First-principles data

Task: estimate the G0W0+BSE result for K3NaW2O8 (space group P-3m1).
Answer: binding energy of the lowest direct exciton 2.563 eV, energy of the lowest bright exciton 4.902 eV and refractive index at 589 nm with excitons 1.695

Task: estimate the rigid-ion Morse (force field) result for ilmenite-type CaSnO3 (ε_[11-20] = -1%, uniaxial).
Answer: energy relative to the unstrained cell 0.738 meV/atom and uniaxial stress, positive in tension -1.776 GPa

Task: estimate the DFT (r2SCAN) result for CaNbP (calcium niobium phosphide) (space group P4/nmm).
Answer: formation energy -0.92 eV/atom

Task: estimate the DFT (LDA) result for Ca3GeS4 (space group Pmm2).
Answer: bulk modulus 65 GPa

Q: What does DFT-PBEsol give for HgCdZn2Se4 (mercury cadmium zinc selenide) (space group Pmm2)?
A: The calculated band gap is 0.25 eV.

Q: What does DFT-PBEsol give for B2NP (space group Pmn2_1)?
A: The transverse speed of sound in a polycrystal is 7.944 km/s and the elastic Debye temperature is 1271 K.

Q: What does DFT (r2SCAN) give for the Mo-Au compound MoAu (space group Pmmn) (using the TaAu cell parameters) (remark: doubtful)?
A: The mean Fermi velocity is 3.721 10⁵ m/s.

Q: What does DFT-PBEsol give for Cd4Zn2Se5Te (space group P3m1) (0.5 GPa) (remark: without LO-TO splitting)?
A: The highest zone-center phonon frequency is 219 cm-1.

Task: estimate the HISS+SOC result for Y2ZnGeO6 (space group R3).
Answer: calculated band gap 6.46 eV

Q: What does PET-OMat-S (machine-learned potential) give for the Rh-Cu compound RhCu4 (space group C2/m)?
A: The volume is 12.4 Å³/atom.

Task: estimate the M06-SX result for monoclinic NiP2 (space group C2/c) (+3% (010) biaxial strain) (remark: doubtful: the k-points may have missed a band edge, or a crossing of bands).
Answer: calculated band gap 1.34 eV
Experiment gives unstrained NiP2 (C2/c) a band gap of 0.73 eV (optical absorption edge at room temperature).

Q: What does hybrid DFT (HSE06) give for Sc6Sn2N (space group Fm-3m) (remark: doubtful: it includes the strain energy of another functional's geometry)?
A: The formation energy is -0.88 eV/atom.